Simulation summary

cadmium(II) telluride by PBE+D3(BJ) → volume 35 Å³/atom [lab value: volume 34.01 Å³/atom (diffraction)]
hexagonal Co3Rh in P-6m2, hexagonal, +1.2% uniaxial deformation along [0001] by PBEsol → volume 11 Å³/atom
InGa2AlO6 in Cm, +1% biaxial strain in the (010) plane by PBE → volume 12 Å³/atom
LaAlO3 in P3m1 by PBE → volume 14 Å³/atom [lab value: LaAlO3 (Pm-3m): volume 11.11 Å³/atom (diffraction)]
orthorhombic manganese silicon nitride in Pna2_1, orthorhombic by MACE-MPA-0 (machine-learned potential) → volume 11 Å³/atom [lab value: volume 10.83 Å³/atom (diffraction)]
rhombohedral GaSSbTe2 in R3m, rhombohedral by PBE+D3(BJ) → volume 26 Å³/atom
monoclinic MoNb3S5Se3 in Pm, monoclinic by PBE+D3(BJ) → volume 19 Å³/atom
cubic F3SnTl in Pm-3m, cubic by PBE → volume 21 Å³/atom
tetragonal CoNiSi4 in P4/mmm, tetragonal, -2.25% uniaxial deformation along [100] by GFN1-xTB (tight binding) → volume 14 Å³/atom
cubic perovskite BaMoO3 in Pm-3m, +2% biaxial strain in the (110) plane by rev-vdW-DF2 → volume 14 Å³/atom
ScYAl2N4 in P2/m, -4.5% biaxial strain in the (010) plane by SevenNet-0+D3(BJ) (machine-learned potential) → volume 10 Å³/atom
orthorhombic BeMnV in Ama2, orthorhombic, +1% biaxial strain parallel to (001) by CHGNet 0.3.0 (machine-learned potential) → volume 11 Å³/atom
fluorite-type titanium(II) hydride, -0.75% biaxial strain parallel to (110) by PBEsol → volume 7 Å³/atom [lab value: unstrained TiH2 (Fm-3m): volume 7.42 Å³/atom (diffraction)]
K3Sb in P63/mmc by LDA → volume 40 Å³/atom [lab value: volume 42.02 Å³/atom (diffraction)]
tetragonal GaMg4Ni5 in P4/m, tetragonal by PBE → volume 14 Å³/atom
orthorhombic AsCa3Sb in Pmm2, orthorhombic, -1% biaxial strain parallel to (001) by PET-OMAD-S (machine-learned potential) → volume 35 Å³/atom
hexagonal hafnium(III) nitride in P6_3/mmc, hexagonal, -1% biaxial strain parallel to (0001) by PBE → volume 12 Å³/atom [lab value: unstrained HfN (Fm-3m): volume 11.53 Å³/atom (diffraction)]
rhombohedral Mg2O6SiTi in R3, rhombohedral by PBE → volume 10 Å³/atom
h-BN in P63/mmc, +1% uniaxial strain along [1-100] by rev-vdW-DF2 → volume 9 Å³/atom [lab value: unstrained BN (P63/mmc): volume 9.04 Å³/atom (diffraction)]
monoclinic ordered AlTa0.5Nb0.5O4 in C2/m, monoclinic by PBE → volume 11 Å³/atom
GeSiO4 in I-4, +0.75% biaxial strain in the (001) plane by r2SCAN → volume 15 Å³/atom
tetragonal AlFeLa2O6 in P4/mmm, tetragonal by LDA → volume 10 Å³/atom
palladium by optB88-vdW → volume 15 Å³/atom [lab value: volume 14.71 Å³/atom (diffraction)]
defect pyrochlore CsO6W2, +2% biaxial strain parallel to (001) by PBEsol → volume 16 Å³/atom